Simulation summary

[r²SCAN] InCsTe (space group P3m1, no. 156): calculated band gap = 1.3 eV
[GGA-PBEsol] NbPdAl (space group P63/mmc): volume = 15 Å³/atom
[GGA-PBEsol] Fe3Al (space group Fm-3m), -1% biaxial strain in the (001) plane: density of states within about 0.2 eV of the Fermi level = 0.912 states/eV per atom, mean Fermi velocity = 2.334 10⁵ m/s, spin polarisation near the Fermi level = -29.36 %, largest spin moment on one atom = 2.339 μB, energy relative to the unstrained cell = 1.017 meV/atom, mean in-plane stress, positive in tension = -1.463 GPa; vs measured: unstrained Fe3Al (DO3, Fm-3m): ordered moment 2.16 μB (for Fe, 298 K, Fe_II site (8 Fe neighbours), spin moment, neutron diffraction)
[mBEEF] Mn6V3NbTa2 (space group Cmmm, no. 65), under biaxial strain of +1% in the (010) plane: calculated band gap = 0.0 eV
[r²SCAN] BiZnCsF6 (space group P312, no. 149) (remark: doubtful: two programs disagree under PBEsol): lattice constant c = 6.356 Å
[r²SCAN] Zr2BiKO6 (space group P4mm, no. 99), fixed KBiTi2O6 cell: mean distance to the nearest neighbour = 2.064 Å, mean distance from the Zr site to its 5 nearest neighbours = 1.982 Å
[GGA-PBEsol] HfZr3Au2 (space group P4mm): bulk modulus = 135 GPa
[DD-r²SCANH] Ba2HFI2 (space group P-4m2, no. 115), -0.8% uniaxial deformation along [110]: calculated smallest direct gap = 5.592 eV
[GGA-PBEsol] Pb4Se2STe (space group Cm), +1% uniaxial strain along [001] (remark: without LO-TO splitting): top optical phonon = 172 cm-1
[SevenNet-l3i5 (machine-learned potential)] Cd3BAsO3 (space group P6_3/mmc, no. 194): shear modulus (Hill average) = 23.90 GPa, Young's modulus (Hill average) = 64.17 GPa, elastic constant C11 = 136.6 GPa, elastic constant C12 = 75.41 GPa, elastic constant C13 = 37.27 GPa, elastic constant C33 = 78.93 GPa
[HSE06] beta1-AlCu3 (space group Fm-3m, no. 225), -1% uniaxial deformation along [001]: density of states within about 0.2 eV of the Fermi level = 0.221 states/eV per atom, mean Fermi velocity = 14.38 10⁵ m/s
[r²SCAN+SOC] GaAlB2Sb3As (space group Pm, no. 6): energy of mixing from AlB3Sb3As and AlGa3Sb3As in the Pm structure = 28.34 meV/atom
[LDA+SOC] GaPd2Y (space group P6_3/mmc, no. 194), under 9 GPa: density of states within about 0.2 eV of the Fermi level = 0.513 states/eV per atom
[BEEF-vdW] L12 Pt3Cr: net moment = 0.7 μB/atom; vs measured: net moment 0.63 μB/atom (from the magnetisation, on an annealed alloy)
[rVV10] Ge2S3 (space group C2/m, no. 12) (remark: doubtful: it relaxed to a cell whose proportions differ from the given one's by over 8%): bulk modulus = 42 GPa
[OFR2] SrPbFeBiO6 (space group F-43m) (remark: not the ground state): volume = 13 Å³/atom
[DD-r²SCANH] ZnBeS2 (space group Pmn2_1, no. 31): calculated band gap = 4.4 eV
[GGA-PBEsol] CoPtCu10 (space group C2/m) (remark: without LO-TO splitting): top optical phonon = 267 cm-1
[LDA] Bi3S3O2 (space group I4/mmm, no. 139), under biaxial strain of +2.4% in the (001) plane: calculated smallest direct gap = 0.267 eV
[GGA-PBEsol] Al3CoY3Si2 (space group P-62m, no. 189): elastic constant C33 = 190.8 GPa, elastic constant C44 = 106.9 GPa, Poisson's ratio (Hill average) = 0.196, longitudinal speed of sound in a polycrystal = 6.660 km/s, transverse speed of sound in a polycrystal = 4.095 km/s, elastic Debye temperature = 510.1 K
[r²SCAN] TiIn (space group P4/mmm), on the lattice of MnIn: lowest optical phonon at the zone centre (negative if imaginary) = 187.7 cm⁻¹
[r²SCAN] WYN3 (space group Pm, no. 6), under biaxial strain of -1.2% in the (001) plane: volume = 15 Å³/atom
[GGA-PBEsol] In (indium) (space group I4/mmm, no. 139), +3% biaxial (100) strain at constant perpendicular cell length: density of states within about 0.2 eV of the Fermi level = 0.440 states/eV per atom, mean Fermi velocity = 15.13 10⁵ m/s, Drude plasma energy (mean over directions) = 10.10 eV, resistivity times mean free path, ρλ (mean over directions) = 7.524 10⁻¹⁶ Ω m², mean in-plane stress, positive in tension = 2.551 GPa; vs measured: unstrained In (I4/mmm): plasma energy 10.9 eV (unrestricted Drude plus two-Lorentz fit)
[HSE06] Ba2Sb2S5 (space group P2_1/c, no. 14): calculated smallest direct gap = 2.259 eV